DFT results

Task: estimate the PBE result for wurtzite GaN [P63mc] (+1.5% biaxial strain in the (0001) plane, other dimensions held) (remark: without LO-TO splitting).
Answer: highest phonon wavenumber at q = 0 (without LO–TO splitting) 637 cm-1
When unstrained GaN (P63mc) is measured, the highest zone-centre phonon is 692 cm⁻¹ (300 K, inelastic x-ray scattering).

Q: What does HSE06 give for tetragonal Ga3As2Bi [I-4m2]?
A: The theoretical band-gap energy is 0.00 eV.